First-principles data

crystal, symmetry, case, expt., theory, theoretical max. energy gap near EF [eV], theoretical gap between the highest occupied and lowest unoccupied levels [eV], net magnetic moment of the simulation cell (spin only) [Bohr magnetons], maximum spin magnetic moment on a single atom [Bohr magnetons]
cubic BaF2, Fm-3m, "Lu substituting for Ba, 1 in 8", "undoped BaF2 (Fm-3m): band gap 10.6 eV (probably a direct gap, at 298 K, by two-photon absorption)", hybrid DFT (HSE06), 7.040, 0.972, 1, 0.022